HSE06 run on Ba2As in I4/mmm, no. 139, -1.5% biaxial strain in the (100) plane finished: calculated band gap = 0.00 eV
GW (G0W0@r²SCAN) run on hexagonal diamond Si in P63/mmc, no. 194, +1.5% biaxial strain in the (10-10) plane finished: calculated band gap = 0.87 eV; vs observed: unstrained Si (4-layer polytype, P63/mmc): band gap = 1.2 eV (optical transmission)
PBEsol run on ZrSSe in Pnma finished: calculated band gap = 0.61 eV; vs observed: ZrSSe (alloy, P-3m1): band gap = 1.32 eV (optical absorption)
HSE06 run on Fr2NaGaCl5F in I4mm finished: calculated band gap = 4.47 eV
HSE06 run on AlSiTe3 in C2/m, no. 12, on the lattice of InSiTe3 finished: calculated band gap = 1.66 eV
HSE06 run on Mg2Cd2Se2TeS in P1 finished: calculated band gap = 2.41 eV
PBEsol run on ordered W0.625Mo0.375 in Im-3m, no. 229, on the lattice of Ta5Mo3 finished: calculated band gap = 0.00 eV
HSE06 run on RbAuF4 in Immm, no. 71 finished: calculated band gap = 4.39 eV
TASK run on PoGa2Se4 in I4/m, no. 87 finished: calculated band gap = 2.31 eV
HSE06 run on AlPdGa in P-6m2, no. 187 finished: calculated band gap = 0.00 eV
HISS run on Ti2Rh2Co3Ni in Fmmm, no. 69 finished: calculated band gap = 0.00 eV
PBEsol+DMFT run on In2CoSn in P63/mmc, no. 194 finished: calculated band gap = 0.00 eV
HSE06 run on ordered Rb1.5K0.5Te in P-4m2, no. 115 finished: calculated band gap = 2.67 eV
HSE06 run on CdGa2SiN4 in I-42m, at 10 GPa finished: calculated band gap = 3.14 eV
r2SCAN run on SiIn in Cm, no. 8, on the lattice of SiSn finished: calculated band gap = 0.00 eV
DD-RSH-CAM+SOC run on RbAg2AuS2 in C2/m, no. 12, +1.6% biaxial strain in the (010) plane, other dimensions held finished: calculated band gap = 3.36 eV